Calculations on GaN (P42/mnm) with Boltzmann equation in r2SCAN yield an off-diagonal fraction κ_OD/κ_L at 300 K (BTE, r2SCAN) of 0.00 %, a κ_L anisotropy (max/min) at 300 K from the r²SCAN phonon BTE of 1.34, a lattice thermal conductivity along the least conductive direction at 300 K (BTE, r2SCAN) of 135.89 W/m·K, a mean fractional phonon linewidth at T = 300 K from r²SCAN Boltzmann transport calculations of 0.50 % and a mean phonon thermal conductivity at 300 K calculated with the r2SCAN functional of 151.5 W/m·K. When GaN (P63mc) is measured, the thermal conductivity is 230 W/(m K) (295 K). With Boltzmann equation in r2SCAN, we obtain for trigonal manganese(II) hexacyanoruthenate(II) (P-31m) an off-diagonal fraction κ_OD/κ_L at 300 K (BTE, r2SCAN) of 13.00 % and a mean fractional phonon linewidth at T = 300 K from r²SCAN Boltzmann transport calculations of 5.20 %. Calculations on tetragonal Cu2BeGeTe4 (I-4) with Boltzmann equation in r2SCAN+rVV10 yield an off-diagonal fraction κ_OD/κ_L at 300 K (BTE, r2SCAN) of 0.47 %, a κ_L anisotropy (max/min) at 300 K from the r²SCAN phonon BTE of 1.09, a lattice thermal conductivity along the least conductive direction at 300 K (BTE, r2SCAN) of 11.86 W/m·K, a mean fractional phonon linewidth at T = 300 K from r²SCAN Boltzmann transport calculations of 0.97 % and a BTE-calculated mean phonon thermal conductivity κ_ph at 300 K using the r²SCAN functional of 12.57 W/m·K. With Boltzmann equation in r2SCAN+rVV10, we obtain for orthorhombic BaPdS2 (Cmcm) an off-diagonal fraction κ_OD/κ_L at 300 K (BTE, r2SCAN) of 4.88 %, a κ_L anisotropy (max/min) at 300 K from the r²SCAN phonon BTE of 1.54, a lattice thermal conductivity along the least conductive direction at 300 K (BTE, r2SCAN) of 1.89 W/m·K, a mean fractional phonon linewidth at T = 300 K from r²SCAN Boltzmann transport calculations of 2.30 % and a BTE-calculated mean phonon thermal conductivity κ_ph at 300 K using the r²SCAN functional of 2.23 W/m·K. Calculations on Zn2BiSb3 (P21/c) with Boltzmann equation in r2SCAN yield an off-diagonal fraction κ_OD/κ_L at 300 K (BTE, r2SCAN) of 1.59 %, a κ_L anisotropy (max/min) at 300 K from the r²SCAN phonon BTE of 1.51, a lattice thermal conductivity along the least conductive direction at 300 K (BTE, r2SCAN) of 4.20 W/m·K, a mean fractional phonon linewidth at T = 300 K from r²SCAN Boltzmann transport calculations of 1.13 % and a BTE-calculated mean phonon thermal conductivity κ_ph at 300 K using the r²SCAN functional of 4.92 W/m·K. With Boltzmann equation in r2SCAN+rVV10, we obtain for trigonal GaSi2Se (P3m1) an off-diagonal fraction κ_OD/κ_L at 300 K (BTE, r2SCAN) of 0.64 %, a lattice thermal conductivity anisotropy κ_max/κ_min at 300 K (dispersion-corrected r2SCAN) of 34.9, a lattice thermal conductivity along the least conductive direction at 300 K (BTE, r2SCAN) of 0.93 W/m·K, a mean relative phonon linewidth at 300 K (dispersion-corrected r2SCAN) of 0.5 % and a BTE-calculated mean phonon thermal conductivity κ_ph at 300 K using the r²SCAN functional of 22.07 W/m·K. Calculations on CaGeO3 (I41/a) with Boltzmann equation in r2SCAN yield an off-diagonal fraction κ_OD/κ_L at 300 K (BTE, r2SCAN) of 17.41 % and a mean relative phonon linewidth at 300 K (r2SCAN) of 1.4 %. With Boltzmann equation in r2SCAN, we obtain for β-hafnium molybdate an off-diagonal fraction κ_OD/κ_L at 300 K (BTE, r2SCAN) of 16.62 %, a κ_L anisotropy (max/min) at 300 K from the r²SCAN phonon BTE of 1.54, a lattice thermal conductivity along the least conductive direction at 300 K (BTE, r2SCAN) of 1.95 W/m·K, a mean fractional phonon linewidth at T = 300 K from r²SCAN Boltzmann transport calculations of 2.56 % and a BTE-calculated mean phonon thermal conductivity κ_ph at 300 K using the r²SCAN functional of 2.44 W/m·K. With Boltzmann equation in r2SCAN+rVV10, we obtain for rhombohedral SnGeO3 (R-3) an off-diagonal fraction κ_OD/κ_L at 300 K (BTE, r2SCAN) of 1.00 %, a mean fractional phonon linewidth at T = 300 K from r²SCAN Boltzmann transport calculations of 1.10 % and an average κ_lat (r2SCAN+vdW, 300 K) of 20.7 W/m·K. With Boltzmann equation in r2SCAN, we obtain for monoclinic Ca3Al2N4 (C2/c) an off-diagonal fraction κ_OD/κ_L at 300 K (BTE, r2SCAN) of 9.89 %, a κ_L anisotropy (max/min) at 300 K from the r²SCAN phonon BTE of 1.29, a lattice thermal conductivity along the least conductive direction at 300 K (BTE, r2SCAN) of 5.20 W/m·K, a mean fractional phonon linewidth at T = 300 K from r²SCAN Boltzmann transport calculations of 1.77 %, a BTE-calculated mean phonon thermal conductivity κ_ph at 300 K using the r²SCAN functional of 5.80 W/m·K and a direction-averaged κ_L (r2SCAN, 300 K, 20 nm grains) of 2.8 W/m·K. Calculations on RbSn3Sb3 (Cmc21) with Boltzmann equation in r2SCAN yield an off-diagonal fraction κ_OD/κ_L at 300 K (BTE, r2SCAN) of 9.79 %, a κ_L anisotropy (max/min) at 300 K from the r²SCAN phonon BTE of 6.56, a lattice thermal conductivity along the least conductive direction at 300 K (BTE, r2SCAN) of 0.19 W/m·K, a mean fractional phonon linewidth at T = 300 K from r²SCAN Boltzmann transport calculations of 2.84 % and a BTE-calculated mean phonon thermal conductivity κ_ph at 300 K using the r²SCAN functional of 0.59 W/m·K. Calculations on Cu2SiO3 (Cmc21) with Boltzmann equation in r2SCAN yield an off-diagonal fraction κ_OD/κ_L at 300 K (BTE, r2SCAN) of 9.65 %, a κ_L anisotropy (max/min) at 300 K from the r²SCAN phonon BTE of 1.65, a lattice thermal conductivity along the least conductive direction at 300 K (BTE, r2SCAN) of 2.84 W/m·K, a mean fractional phonon linewidth at T = 300 K from r²SCAN Boltzmann transport calculations of 2.80 % and a mean phonon thermal conductivity at 300 K calculated with the r2SCAN functional of 3.7 W/m·K.